formula  symmetry  case  method  volume [Å³ per atom]  experiment
TiW2MoS8 (titanium tungsten molybdenum sulfide)  P3m1, no. 156  [11-20] axis strained uniaxially by -3%  optB88-vdW  18.2  -
ZrSe3 (zirconium selenide)  P21/m, no. 11  -  r2SCAN+D3(BJ)  24.0  volume 23.74 Å³/atom (diffraction)